First-principles data

With r2SCAN, we obtain for Mg on the La site in Ni$_2$LaO$_4$ [C2/c] (sublattice concentration 1/4) a unit-cell parameter a of 8.033 Å, a lattice constant b of 9.611 Å, a lattice constant c of 5.704 Å, an average of the 8 shortest interatomic distances from the doping site of 2.333 Å and an atomic volume change ΔΩ/Ω$_0$ of -4.225 %. With r2SCAN, we obtain for Cr on the W site (site 2 of 3) in W$_3$V$_2$N$_5$ [Cm] (sublattice concentration 1/9) an electronic DOS in a window of about ±0.4 eV centered on the Fermi energy of 0.457 states/eV per atom, a spin polarization near E$_F$ of 8.40 %, a net spin magnetization integrated over the cell of 3.036 μ_B and a maximum spin magnetic moment on a single atom of 2.384 μ_B. Calculations on a neutral Ti-site vacancy (site 1 of 2) in TaTiC [R3m] (supercell of 24 atoms) with r2SCAN yield an average nearest-neighbor outward relaxation at the defect site of 0.018 Å and a maximum host-atom displacement of 0.080 Å. Calculations on the (11-20) surface of KGdS2 [R-3m] (4.0 Å film) with PBEsol yield an ionization potential (IP) of 5.1 eV. Calculations on the (110) surface of Mg4CuO5 [I4/mmm] (4.2 Å film) with r2SCAN yield an electron affinity (EA) of 4.3 eV. With PET-OMat-S (machine-learned potential), we obtain for Nb2NiPtSi4 [P-4m2] a mean atomic volume of 15 Å^3/atom. Calculations on S substituting for Te (site 2 of 2) in RbScTe2 [R3m] (1 in 14) with vdW-DF3-opt1 yield a computed largest eigenvalue gap in the neighborhood of the Fermi level of 0.969 eV and a computed E$_{LUMO}$ − E$_{HOMO}$ of 0.969 eV. With r2SCAN, we obtain for Cu$_2$Ag$_5$ [C2/m] a mean atomic volume of 16 Å^3/atom. With PBEsol+DMFT, we obtain for Al$_2$AgCo$_2$ [R3m] a maximum PM-phase persistent d-shell moment of 0.707 μ_B and a largest instantaneous d-shell moment m$_{inst}$ of 1.550 μ_B. Calculations on F on the O site in anti-ThCr2Si2-type BiLa$_2$O$_2$ (sublattice concentration 1/10) with HSE06 yield an energy of substitution of -0.6 eV. With HSE06, we obtain for BiZrHfSb (11$\bar{2}$0) [P$\bar{3}$m1] (thickness t = 6.2 Å) a computed band gap of 0.0 eV. With PBEsol0, we obtain for BaTe [Pm$\bar{3}$m] a computed band gap of 2.0 eV. Calculations on In$_2$Cu$_3$ (0001) [P$\bar{3}$m1] (thickness t = 21.5 Å) with r2SCAN yield an E$_{surf}$ of 1.1 J/m^2. Calculations on AlCuZr [P$\bar{6}$m2] with r2SCAN yield an electronic DOS in a window of about ±0.4 eV centered on the Fermi energy of 0.551 states/eV per atom. Calculations on Al$_2$ScSi [I$\bar{4}$m2] with PBEsol yield an electronic DOS in a window of about ±0.2 eV centered on the Fermi energy of 0.343 states/eV per atom, an average Fermi velocity of 6.302 10⁵ m/s, a Voigt–Reuss–Hill shear modulus of 78.31 GPa, a Young's modulus (Voigt–Reuss–Hill average) of 185.2 GPa, an elastic stiffness constant C$_{11}$ of 171.2 GPa and an elastic stiffness constant C$_{12}$ of 78.79 GPa. Calculations on the (101) surface of NbMo4 [I4/m] (8.6 Å film) with r2SCAN yield an average distance from each atom to its closest neighbor of 2.598 Å, a distance between the top and bottom atomic planes of the slab of 7.658 Å and a minimum atomic pair distance r$_{min}$ of 2.543 Å. With SCAN+rVV10, we obtain for TiPbO$_3$ [P2$_1$/m] a conduction-band effective mass of 0.86 m0. Calculations on Zn$_2$Cd$_2$SSe$_3$ [Amm2] with RS-DDH yield a computed largest eigenvalue gap in the neighborhood of the Fermi level of 1.937 eV and a computed E$_{LUMO}$ − E$_{HOMO}$ of 1.937 eV. Calculations on MoW$_4$Ta$_3$ (110) [P4/mmm] (thickness t = 11.3 Å) with r2SCAN yield an E$_{surf}$ of 3.2 J/m^2. With r2SCAN, we obtain for a sheet of ReZrS$_4$ a workfunction of 5.8 eV. With r2SCAN+SOC, we obtain for CuGePSe [R3m] a computed band gap of 0.0 eV. Calculations on Al$_5$GaMn$_4$ (010) [C2/m] (thickness t = 7.9 Å) with PBEsol yield a workfunction of 4.6 eV. Calculations on ScSmO$_3$ (100) [Pnma] (thickness t = 8.6 Å) with HLE16 yield a computed band gap of 0.0 eV. In experiments on ScSmO3 (Pnma), the band gap is 5.55 eV (film, ellipsometry). With PBEsol, we obtain for Zn$_2$CaSb$_2$ [Amm2] a mean atomic volume of 25 Å^3/atom. Experiment gives Zn2CaSb2 (P-3m1) a volume of 25.50 Å³/atom (diffraction).